Computed values

## (110)-oriented cesium sodium iron chloride double perovskite surface, 10.9 Å film
GGA-PBEsol results
magnetic moment: 0.50 μB/atom

## (311)-oriented L12-ordered Fe3Pt surface, 4.4 Å film
HSE results
magnetic moment: 2.50 μB/atom

## (100)-oriented tetragonal TbAu2Si2 surface (I4/mmm), 6.4 Å film
HSE results
magnetic moment: 1.27 μB/atom

## (010)-oriented orthorhombic KSr2RuO5 surface (Immm), 12.2 Å film
r²SCAN results
remark: not the ground state
magnetic moment: 0.32 μB/atom

## L12 VPd3
r2SCAN+rVV10 results
magnetic moment: 0.35 μB/atom

## (100)-oriented tetragonal MnRh2Sb surface, 8.2 Å film
HSE results
magnetic moment: 1.20 μB/atom

## Zr2Co3Ni3 (Pmmm)
r²SCAN results
magnetic moment: 0.31 μB/atom

## tetragonal CoPd4Al5 (P4/mmm)
HSE results
magnetic moment: 0.15 μB/atom

## rhombohedral MgCr5Te6Se2 (R3m)
HSE results
magnetic moment: 1.14 μB/atom

## Mg2Mn2TeSe3 (Fmm2)
CAM-B3LYP results
remark: not the ground state
magnetic moment: 1.25 μB/atom

## monoclinic HfCr3Zn2N2 (Cm)
r²SCAN results
magnetic moment: 0.83 μB/atom

## WMo2Cr (F-43m), (110) surface, 8.7 Å film
GGA-PBEsol results
remark: doubtful
magnetic moment: 0.07 μB/atom

## HfZrV2S8 (C2/m), sheet, 2 layers
LDA results
magnetic moment: 0.17 μB/atom

## (11-20)-oriented trigonal BaRuPtO6 surface (P312), 5.3 Å film
GGA-PBEsol results
magnetic moment: 0.00 μB/atom

## tetragonal RhCo (P4mm)
BEEF-vdW results
magnetic moment: 0.98 μB/atom

## Y5IrRhO12 (C2)
HSE results
remark: doubtful
magnetic moment: 0.05 μB/atom

## Re6Fe6Al3Ga (Fmm2)
optPBE-vdW results
magnetic moment: 0.67 μB/atom

## (010)-oriented monoclinic TiVO4 surface (P21/m), 5.5 Å film
HISS results
magnetic moment: 0.17 μB/atom

## (001)-oriented monoclinic NaRuPb2O6 surface (P21/c), 4.0 Å film
GGA-PBEsol results
magnetic moment: 0.10 μB/atom

## BaSrRu2O6 (Imm2)
OFR2 results
magnetic moment: 0.39 μB/atom

## tetragonal USbSe (P4/nmm)
PBEsol+SOC results
magnetic moment: 0.69 μB/atom
experiment: saturation moment per atom = 0.56 μB (5 K, spontaneous moment from easy-axis magnetisation)

## tetragonal Ti4Fe3Pd (P4/mmm)
GGA-PBEsol results
magnetic moment: 0.06 μB/atom

## MnFe3PdNi5 (Pmm2)
LDA results
magnetic moment: 1.21 μB/atom

## (010)-oriented monoclinic TbHO2 surface (P21/m), 7.3 Å film
HSE results
magnetic moment: 1.50 μB/atom